First-principles data

With PBE+D3(BJ), we obtain for hexagonal CsHgSb (space group P63/mmc, No. 194) (remark: without LO-TO splitting) a highest phonon wavenumber at q = 0 (without LO–TO splitting) of 146 1/cm.
Calculations on GaAl2P3 (space group P3m1) (on the lattice of InAl2P3) with DFT (PBE) yield a hole effective mass (harmonic mean over directions) of 0.247 m₀.
Calculations on orthorhombic AgCCd2Cl (space group Imma, No. 74) (Cm ordering) with DFT (r2SCAN) yield a V/N of 18.5 Å^3/atom.
With r²SCAN+D4, we obtain for orthorhombic BiIn (space group Pmmn, No. 59) (-1% isotropic strain within the (001) plane) (remark: doubtful: it includes the strain energy of another functional's geometry) a total energy per atom referenced to zero strain of 3.592 meV per atom.
With DFT (r2SCAN), we obtain for B1 NSc a V/N of 11.4 Å^3/atom. In the lab, it shows a volume of 11.39 Å³/atom (diffraction).
Calculations on orthorhombic NiSn4Tm2 (space group Cmcm, No. 63) with DFT (PBE) yield an E_form of -0.51 eV per atom.
Calculations on trigonal C2HfSi (space group P3m1, No. 156) with DFT (PBEsol) (remark: doubtful) yield a unit-cell edge length c of 10.95 Å.
With DFT (PBEsol), we obtain for tetragonal CaPb2Ta2 (space group P4/nmm, No. 129) an E_form of 0.62 eV per atom.
Calculations on rock-salt NaBr (space group Fm-3m) (at 8 GPa) with DFT (PBEsol) yield a V/N of 20.8 Å^3/atom. Measurements on NaBr (Fm-3m) at ambient pressure find a volume of 26.65 Å³/atom (305 K, diffraction).
Calculations on LiGaO2 (space group I41/amd) with DFT (PBEsol) yield a theoretical density of 5.171 g cm⁻³, an average nearest-neighbor distance of 1.970 Å, an a of 4.047 Å, a unit-cell edge length c of 8.522 Å and an average distance from the Ga site to its 6 nearest neighbors of 2.004 Å. As measured, LiGaO2 (orthorhombic, point group mm2, Pna21) has a density of 4.187 g/cm³ (single crystal).
Calculations on cubic PtSiTi (space group F-43m, No. 216) with DFT (LDA) yield a calculated electronic band gap of 0.89 eV.
With DFT (r2SCAN), we obtain for cubic Cl8Li6Mn (space group Fm-3m, No. 225) a V/N of 18.0 Å^3/atom.
Calculations on monoclinic O5SnW (space group Pm, No. 6) with PET-OMat-S (machine-learned potential) yield a V/N of 14.2 Å^3/atom.
Calculations on MnNiF4 (space group Cmmm) (-2.4% uniaxial strain along [100]) with PBE+U yield a net magnetic moment μ of 0.50 μB/atom.
With TPSS, we obtain for tetragonal O6Sr2TiZr (space group P4/mmm, No. 123) a calculated smallest valence-to-conduction band gap at the same k-point of 2.662 eV.
Calculations on rhombohedral O3Y2 (space group R-3c, No. 167) (-0.75% isotropic strain within the (0001) plane) with PET-OMAD-S (machine-learned potential) yield a total energy per atom referenced to zero strain of 1.898 meV per atom and a mean in-plane stress σ∥ (positive = tensile) of -2.633 GPa.
With DFT (PBE), we obtain for trigonal AlAsGa3Sb3 (space group P3m1, No. 156) (+1% isotropic strain within the (10-10) plane) an average DOS within approximately ±0.2 eV of the Fermi level of 0.039 states/eV per atom, a total energy per atom referenced to zero strain of 1.713 meV per atom and a mean in-plane stress σ∥ (positive = tensile) of 1.021 GPa.
With PET-OMAD-S (machine-learned potential), we obtain for trigonal AlGaIn2N4 (space group P3m1, No. 156) (ordered P3m1 structure with 10% unlike-atom pairs) an energy difference ΔE with respect to the P3m1 arrangement having 20% dissimilar-atom pairs of 1.189 meV per atom.
With DFT (PBEsol), we obtain for hexagonal Be5Sc (space group P6/mmm, No. 191) a theoretical density of 2.433 g cm⁻³, an average nearest-neighbor distance of 2.252 Å, an a of 4.495 Å, a unit-cell edge length c of 3.512 Å and an average distance from the Sc site to its 18 nearest neighbors of 2.766 Å. Measurements on Be5Sc (P6/mmm) find a density of 2.381 g/cm³ (X-ray density) and a = 4.55, c = 3.5 Å (CaCu5 type).
Calculations on tetragonal AsGa3P2 (space group I-4m2, No. 119) with DFT (PBEsol) yield a V/N of 20.9 Å^3/atom.
Calculations on orthorhombic CoFe2Pd (space group Cmmm, No. 65) with MACE-MPA-0 (machine-learned potential) yield a lowest zone-center optical phonon frequency (negative if imaginary) of 85.58 1/cm.
Calculations on trigonal ordered InP0.5Sb0.5 (space group P3m1, No. 156) with DFT (r2SCAN) yield a V/N of 30.3 Å^3/atom.
Calculations on cubic P3Sr4 (space group I-43d, No. 220) with DFT (PBE) yield an E_form of -1.03 eV per atom.
With DFT (PBE), we obtain for HfZr2TiN4 (space group Pmm2) (Pmm2 order with 46% unlike pairs) an average DOS within approximately ±0.4 eV of the Fermi level of 0.299 states/eV per atom.